| formula | symmetry | system | theory | remark | result | expt. |
|---|---|---|---|---|---|---|
| AlNi<sub>2</sub>Pd | P4/mmm | - | r2SCAN | without LO-TO splitting | top zone-centre optical mode 308 cm-1 | - |
| RuSiZr | Pnma | - | HSE06 | - | cell volume per atom 16.0 Å³ per atom | RuSiZr (P-62m): volume 15.78 Å³/atom (diffraction) |
| Cu<sub>3</sub>GeO<sub>4</sub> | Pc | - | PBEsol | - | density of states within about 0.4 eV of the Fermi energy 0.525 states/eV per atom; spin polarization near E<sub>F</sub> -28.14 %; largest local spin magnetic moment μ<sub>spin</sub> 0.308 μ_B | - |
| NiTa | Pmma | - | v2-sregTM | - | density of states within about 0.4 eV of the Fermi energy 0.890 states/eV per atom | - |
| CuIrNbRu | Pmmm | biaxially strained by -1.2% in the (001) plane | PBEsol | - | theoretical electronic band gap 0.00 eV | - |
| Al<sub>4</sub>RhScSn | P4/mmm | cell parameters taken from ScRhGaAl<sub>4</sub> | HSE06 | - | bulk modulus B 135 GPa | - |
| Ga2AlN2Sb | P63mc | - | HSEsol | doubtful | density of states within about 0.4 eV of the Fermi energy 0.140 states/eV per atom | - |
| HNSr<sub>2</sub> | Fd-3m | - | OFR2 | doubtful: it includes the strain energy of another functional's geometry | ΔE<sub>f</sub> -0.75 eV/atom | - |
| Co<sub>5</sub>Zr | F-43m | -2.4% [111] uniaxial strain | PBEsol | - | density of states within about 0.2 eV of the Fermi energy 1.291 states/eV per atom; spin polarization near E<sub>F</sub> -70.44 %; largest local spin magnetic moment μ<sub>spin</sub> 1.651 μ_B; magneto-crystalline anisotropy energy per atom (positive values indicate an easy axis) -0.044 meV/atom; K<sub>u</sub> -0.588 MJ/m³; orbital part of the moment on the most strongly magnetic element 0.071 μ_B | - |
| Ba2La2O5 | P4/mmm | - | r2SCAN | - | ΔE<sub>f</sub> -3.16 eV/atom | - |
| CdMg<sub>2</sub>S<sub>5</sub>Sn<sub>2</sub> | R3m | - | evGW0@r2SCAN | - | theoretical electronic band gap 0.89 eV | - |
| B3 MgS | - | - | PBEsol | - | cell volume per atom 22.5 Å³ per atom | MgS (Fm-3m): volume 17.61 Å³/atom (diffraction) |